{"compound": "Al1 As4 Ga1 In2", "space_group": "R3m", "method": "vdW-DF3-opt2", "volume per atom [A^3/atom]": 25.7}
{"compound": "Ba2 Co1 In1", "space_group": "R3m", "method": "HSE", "volume per atom [A^3/atom]": 39.9}
{"compound": "VOs", "space_group": "Pm-3m", "method": "PET-OMat-S (machine-learned potential)", "volume per atom [A^3/atom]": 13.8}
{"compound": "Fe1 Mn1 O3", "space_group": "R-3", "method": "optPBE-vdW", "volume per atom [A^3/atom]": 9.9}
{"compound": "Ag1 Al1 Mn1 Te3", "space_group": "Cm", "method": "r²SCAN+rVV10", "remark": "not the ground state", "volume per atom [A^3/atom]": 30.6}
{"compound": "Ba2SrNa", "space_group": "P4mm", "method": "vdW-DF3-opt1", "volume per atom [A^3/atom]": 51.3}
{"compound": "Pt3 V1", "space_group": "Pm-3m", "method": "BEEF-vdW", "volume per atom [A^3/atom]": 15.2, "lab value": "volume 14.49 Å³/atom (diffraction)"}
{"compound": "Ca2ZnSSe2", "space_group": "Cmc21", "method": "MACE-MPA-0 (machine-learned potential)", "volume per atom [A^3/atom]": 28.3}
{"compound": "Pb1 S2 Sn1", "space_group": "C2/m", "method": "PET-OMat-S (machine-learned potential)", "volume per atom [A^3/atom]": 26.0}
{"compound": "B2 Co1 Ir1 Sr1", "space_group": "I-4m2", "method": "vdW-DF3-opt2", "volume per atom [A^3/atom]": 14.8}
{"compound": "In4 N1 Sb3", "space_group": "Pmm2", "method": "GGA-PBEsol", "volume per atom [A^3/atom]": 28.5}
{"compound": "Ga2SbS", "space_group": "C2/m", "method": "r²SCAN", "volume per atom [A^3/atom]": 20.8}